In substituting for Sn in SnSiGe2 (P3m1) (11.1% In) was studied in DFT-PBEsol, where its lattice parameter a equals 4.087 Å, its unit-cell parameter c equals 6.843 Å, its doped-site bond distance d_avg, averaged over the 4 nearest neighbours equals 2.560 Å and its lattice volume change on a per-atom basis equals -0.284 %.
Within DFT-PBEsol, N substituting for O in rutile TiO2 (P42/mnm) (1 in 16) is found to have a lattice parameter a of 4.602 Å, a unit-cell parameter c of 2.950 Å, a doped-site bond distance d_avg, averaged over the 3 nearest neighbours of 1.989 Å and a lattice volume change on a per-atom basis of 0.684 %.
Al₆PAs₃Sb₂ (Cm, monoclinic) was studied in DFT-PBE, where its lattice parameter a equals 17.98 Å, its b-axis length equals 4.144 Å and its unit-cell parameter c equals 8.305 Å.
Within DFT-PBE, scheelite-type WBaO₄ (I4₁/a, tetragonal) is found to have a lattice parameter a of 5.696 Å, a unit-cell parameter c of 12.90 Å, a volumetric mass density of 6.111 g/cm³, a mean distance to the closest neighbouring atom of 1.959 Å and an average distance from W to its 4 nearest neighbors of 1.794 Å. Experiment gives WBaO4 (I41/a) a = 5.64, c = 12.7 Å (tetragonal) and a density of 6.4 g/cm³ (tetragonal).
Within DFT-PBE, Ga incorporated on the Ge sublattice (Ga_Ge) (site 3 of 3) in ordered Ge₀.₃₇₅Si₀.₆₂₅ (P3m1, trigonal) (substitution level 1/12) is found to have a lattice parameter a of 3.922 Å, a unit-cell parameter c of 13.02 Å, a doped-site bond distance d_avg, averaged over the 4 nearest neighbours of 2.421 Å and a lattice volume change on a per-atom basis of 0.103 %.
Mn₂CsP₂ (I4/mmm, tetragonal) was studied in DFT-PBEsol, where its lattice parameter a equals 3.753 Å, its unit-cell parameter c equals 14.47 Å, its volumetric mass density equals 4.964 g/cm³, its mean distance to the closest neighbouring atom equals 2.510 Å and its shortest interatomic distance equals 2.246 Å. In experiments on Mn2CsP2 (I4/mmm), a = 4.095, c = 14.204 Å (298 K, X-ray powder diffraction).
Within DFT-r2SCAN, NiCoHfSi₂ (C2/m, monoclinic) is found to have a lattice parameter a of 10.32 Å, a b-axis length of 3.702 Å, a unit-cell parameter c of 7.387 Å, a volumetric mass density of 8.884 g/cm³, a mean distance to the closest neighbouring atom of 2.353 Å and an angle β between the conventional lattice vectors a and c of 111.0 °.
Hg₂Mg₃Li₃ (P-6m2, hexagonal) was studied in DFT-PBEsol, where its lattice parameter a equals 6.015 Å and its unit-cell parameter c equals 4.818 Å.
Within DFT-PBE, Li incorporated on the Zn sublattice (Li_Zn) in CsCl-type ZnLa (Pm-3m, cubic) (substitution level 1/16) is found to have a lattice parameter a of 3.770 Å, a doped-site bond distance d_avg, averaged over the 8 nearest neighbours of 3.334 Å and a lattice volume change on a per-atom basis of 0.490 %.
Within DFT-PBE, CrCsP₂Te₇ (C2, monoclinic) is found to have a lattice parameter a of 10.24 Å, a b-axis length of 11.15 Å, a unit-cell parameter c of 7.773 Å, a volumetric mass density of 4.285 g/cm³, a mean distance to the closest neighbouring atom of 2.674 Å and an angle β between the conventional lattice vectors a and c of 95.34 °.
Within DFT-r2SCAN, As incorporated on the Sb sublattice (As_Sb) in Sb₂O₅ (C2/c, monoclinic) (substitution level 1/8) is found to have a lattice parameter a of 12.62 Å, a b-axis length of 4.796 Å, a unit-cell parameter c of 5.389 Å, a doped-site bond distance d_avg, averaged over the 6 nearest neighbours of 1.912 Å and a lattice volume change on a per-atom basis of -1.860 %.
Within DFT-PBE, Ge incorporated on the Si sublattice (Ge_Si) in Pt₂Si (I4/mmm, tetragonal) (substitution level 1/8) is found to have a lattice parameter a of 3.980 Å, a unit-cell parameter c of 6.039 Å, a doped-site bond distance d_avg, averaged over the 8 nearest neighbours of 2.546 Å and a lattice volume change on a per-atom basis of 0.996 %.
In₃PAs₂ (P3m1, trigonal) was studied in DFT-PBE, where its lattice parameter a equals 4.322 Å and its unit-cell parameter c equals 10.59 Å.
O incorporated on the C sublattice (O_C) in VTaC (P3m1, trigonal) (substitution level 1/9) was studied in DFT-PBE, where its lattice parameter a equals 3.027 Å, its unit-cell parameter c equals 4.724 Å, its doped-site bond distance d_avg, averaged over the 6 nearest neighbours equals 2.157 Å and its lattice volume change on a per-atom basis equals -0.285 %.
F incorporated on the O sublattice (F_O) (site 4 of 4) in Na₂HPO₄ (P2₁, monoclinic) (substitution level 1/16) was studied in DFT-r2SCAN, where its lattice parameter a equals 5.556 Å, its b-axis length equals 6.896 Å, its unit-cell parameter c equals 5.513 Å, its mean distance between the dopant and the closest atom equals 1.666 Å and its lattice volume change on a per-atom basis equals 5.512 %.
Zn incorporated on the Al sublattice (Zn_Al) in H-phase AlTi₂N (dopant: Zn, 12.5%) was studied in DFT-PBEsol, where its lattice parameter a equals 2.966 Å, its unit-cell parameter c equals 13.51 Å, its doped-site bond distance d_avg, averaged over the 12 nearest neighbours equals 2.887 Å and its lattice volume change on a per-atom basis equals -0.023 %.
Br substituting for S (site 2 of 3) in wurtzite-stannite Cu2CdGeS4 (Pmn21) (12.5% Br) was studied in DFT-PBEsol, where its lattice parameter a equals 7.672 Å, its b-axis length equals 6.606 Å, its unit-cell parameter c equals 6.423 Å, its doped-site bond distance d_avg, averaged over the 4 nearest neighbours equals 2.686 Å and its lattice volume change on a per-atom basis equals 5.167 %.
Within PBE+D3(BJ), Al incorporated on the Sn sublattice (Al_Sn) in SnTi₂ZrTe₈ (P2/m, monoclinic) (substitution level 1/4) is found to have a lattice parameter a of 6.382 Å, a b-axis length of 7.761 Å, a unit-cell parameter c of 6.734 Å, a doped-site bond distance d_avg, averaged over the 6 nearest neighbours of 2.786 Å and a lattice volume change on a per-atom basis of -1.014 %.
Within DFT-PBE, C incorporated on the N sublattice (C_N) (site 1 of 4) in InSc₅N₆ (P2/m, monoclinic) (substitution level 1/12) is found to have a lattice parameter a of 5.591 Å, a b-axis length of 3.224 Å, a unit-cell parameter c of 7.893 Å, a doped-site bond distance d_avg, averaged over the 6 nearest neighbours of 2.286 Å and a lattice volume change on a per-atom basis of 0.978 %.
Ni incorporated on the In sublattice (Ni_In) in AlInZnO₄ (Imma, orthorhombic) (substitution level 1/4) was studied in DFT-r2SCAN, where its lattice parameter a equals 5.823 Å, its b-axis length equals 6.011 Å, its unit-cell parameter c equals 8.531 Å, its doped-site bond distance d_avg, averaged over the 6 nearest neighbours equals 1.971 Å and its lattice volume change on a per-atom basis equals -3.590 %.
In₂CuNi (P4/mmm, tetragonal) was studied in DFT-PBE, where its lattice parameter a equals 3.221 Å, its unit-cell parameter c equals 6.365 Å, its volumetric mass density equals 8.847 g/cm³, its mean distance to the closest neighbouring atom equals 2.763 Å and its average distance from In to its 14 nearest neighbors equals 2.963 Å.
Ge incorporated on the In sublattice (Ge_In) in AlGa₂InO₆ (R3, rhombohedral) (substitution level 1/4) was studied in DFT-PBEsol, where its lattice parameter a equals 5.059 Å, its unit-cell parameter c equals 13.57 Å, its doped-site bond distance d_avg, averaged over the 6 nearest neighbours equals 2.071 Å and its lattice volume change on a per-atom basis equals -0.484 %.
Within DFT-r2SCAN, S incorporated on the B sublattice (S_B) (4-fold site) in oP10-CrB₄ (dopant: S, 6.25%) is found to have a lattice parameter a of 4.792 Å, a b-axis length of 5.480 Å, a unit-cell parameter c of 2.957 Å, a doped-site bond distance d_avg, averaged over the 4 nearest neighbours of 2.017 Å and a lattice volume change on a per-atom basis of 6.156 %.
Within DFT-r2SCAN, In₂CdS₄ (Ama2, orthorhombic) is found to have a lattice parameter a of 8.076 Å, a b-axis length of 8.087 Å and a unit-cell parameter c of 11.26 Å.
Within DFT-PBE, Pt₃IrGeSi₃ (Pm, monoclinic) is found to have a lattice parameter a of 5.612 Å, a b-axis length of 3.633 Å, a unit-cell parameter c of 6.065 Å and an angle β between the conventional lattice vectors a and c of 90.42 °.
Cl incorporated on the Se sublattice (Cl_Se) in B1 PbSe (substitution level 1/16) was studied in DFT-PBE, where its lattice parameter a equals 6.225 Å, its doped-site bond distance d_avg, averaged over the 6 nearest neighbours equals 3.207 Å and its lattice volume change on a per-atom basis equals 0.332 %.
Within DFT-r2SCAN, GeSi₂ (I-4m2, tetragonal) is found to have a lattice parameter a of 3.895 Å, a unit-cell parameter c of 16.52 Å, a volumetric mass density of 3.413 g/cm³, a mean distance to the closest neighbouring atom of 2.379 Å and an average distance from Ge to its 4 nearest neighbors of 2.395 Å.
BiSb₃Se₂Te₄ (Cm, monoclinic) was studied in PBE+D3(BJ), where its lattice parameter a equals 7.304 Å, its b-axis length equals 4.217 Å and its unit-cell parameter c equals 19.70 Å.
Al₂CuIr (P6₃mc, hexagonal) was studied in DFT-PBEsol, where its lattice parameter a equals 4.151 Å, its unit-cell parameter c equals 7.738 Å, its volumetric mass density equals 8.907 g/cm³, its mean distance to the closest neighbouring atom equals 2.495 Å and its shortest interatomic distance equals 2.433 Å.
Bi incorporated on the Te sublattice (Bi_Te) (next to 3 Ta) in WTaSe₂Te₂ (P3m1, trigonal) (substitution level 1/8) was studied in r2SCAN+D3(BJ), where its lattice parameter a equals 3.447 Å, its unit-cell parameter c equals 13.80 Å, its doped-site bond distance d_avg, averaged over the 3 nearest neighbours equals 3.007 Å and its lattice volume change on a per-atom basis equals -0.664 %.
AuLaO₂ (R-3m, rhombohedral) was studied in DFT-PBEsol, where its lattice parameter a equals 3.854 Å and its unit-cell parameter c equals 17.71 Å.
Within DFT-r2SCAN, C15 TiCo2 (Fd-3m) is found to have a lattice parameter a of 6.578 Å. Measurements on it find a = 6.704 Å (cubic).